Zn3SSe2 (space group Cc)
functional: HSE06 hybrid DFT
computed energy band gap: 2.63 eV

monoclinic Pb3SeSn3Te5 (space group P2/m), (110) surface plane, 7.7 Å thick
functional: DFT-LDA
computed energy band gap: 0.62 eV

chromia (Cr2O3), (010)-oriented film, approximately 8 Å thick, with Mn on the outermost Cr sites
functional: PBEsol+DMFT
computed energy band gap: 1.76 eV

orthorhombic BiCa2CdSb (space group Cmc21), (100) surface plane, 7.0 Å thick
functional: HISS
computed energy band gap: 0.57 eV

tetragonal ClCuIO2Sr2 (space group I4mm)
functional: HISS
computed energy band gap: 0.00 eV

trigonal BaGaGeH (space group P3m1), (11-20) surface plane, 8.6 Å thick
functional: HISS+SOC
computed energy band gap: 1.09 eV

La8AgSn2 (space group C2/m), (010) surface, 8.0 Å film
functional: HSE06 hybrid DFT
computed energy band gap: 0.00 eV

hexagonal LaPPd (space group P63/mmc), (11-20) surface plane, 8.5 Å thick
functional: HISS
computed energy band gap: 0.57 eV

trigonal CV2 (space group P-3m1)
functional: HSE12s
computed energy band gap: 0.00 eV
expt.: VC0.5 (alloy, orthorhombic, Pbcn): band gap 0 eV (a metal, no gap)

Ba2Ca2Ag4Te3SF4 (space group I4mm)
functional: HSE06 hybrid DFT
computed energy band gap: 1.99 eV

cubic CuGaRhTa (space group F-43m), (110) surface plane, 6.5 Å thick
functional: DFT (PBEsol)
computed energy band gap: 0.00 eV

LiCN4H2O (space group P-1), sheet, 1 layer
functional: HSE12
computed energy band gap: 5.91 eV

cubic Ba2CrNbO6 (space group Fm-3m)
functional: PBEsol+U
remark: not the ground state
computed energy band gap: 2.26 eV

hexagonal B3Ir2 (space group P63/mmc), (10-10) surface plane, 5.4 Å thick
functional: HSE12
computed energy band gap: 0.00 eV

Ac2SiBr2 (space group P-3m1)
functional: HSE06+D3(BJ)
computed energy band gap: 0.87 eV

HfTiFe2Ir2Ga2 (space group P-4m2)
functional: vdW-DF-cx
computed energy band gap: 0.00 eV

triclinic AuN2Te (space group P-1)
functional: evGW0@r2SCAN
computed energy band gap: 2.14 eV

rhombohedral Ag2BaIn4Rh (space group R-3m), (11-20) surface plane, 9.2 Å thick
functional: r2SCAN meta-GGA
computed energy band gap: 0.00 eV

tetragonal sodium gallate (NaGaO2) (space group I-42d), (110) surface plane, 7.3 Å thick
functional: HSE06 hybrid DFT
computed energy band gap: 4.03 eV

cubic AlCuPtTi (space group F-43m), (110) surface plane, 10.8 Å thick
functional: HSE06 hybrid DFT
computed energy band gap: 0.00 eV

tetragonal Co2GaNb2Sb (space group I-42d)
functional: DFT-LDA
computed energy band gap: 0.69 eV

tetragonal Pb2Pt (space group I4/mcm), (100) surface plane, 10.5 Å thick
functional: r2SCAN+SOC
computed energy band gap: 0.00 eV

triclinic Fe5GaIr5Ni (space group P1)
functional: HSE06 hybrid DFT
remark: not the ground state
computed energy band gap: 0.00 eV

orthorhombic O4TiV (space group C2221), (110) surface plane, 9.2 Å thick
functional: r2SCAN meta-GGA
computed energy band gap: 0.37 eV

LuBiO3 (space group Pnma), (100) surface, 6.1 Å film
functional: HISS+SOC
computed energy band gap: 3.71 eV

monoclinic C2CdN2S2 (space group C2/c)
functional: HSE06 hybrid DFT
computed energy band gap: 3.58 eV

tetragonal CaGaGePd2 (space group P4/nmm), (100) surface plane, 6.2 Å thick
functional: HSE06 hybrid DFT
computed energy band gap: 0.00 eV

WC-type molybdenum phosphide
functional: r2SCAN meta-GGA
computed energy band gap: 0.00 eV
expt.: band gap 0 eV (a metal, no gap)

monoclinic GeSi2 (space group P21/m)
functional: HISS
computed energy band gap: 1.28 eV

Fr2HCl (space group R-3m), (10-10) surface, 8.2 Å film
functional: GAM
computed energy band gap: 1.49 eV

monoclinic ordered Cd0.4Hg0.6S0.2Te0.8 (space group Cm)
functional: HSE06 hybrid DFT
computed energy band gap: 0.38 eV

tetragonal As3Ba2La4N2 (space group I4/mmm), (101) surface plane, 14.3 Å thick
functional: DFT (PBEsol)
computed energy band gap: 0.00 eV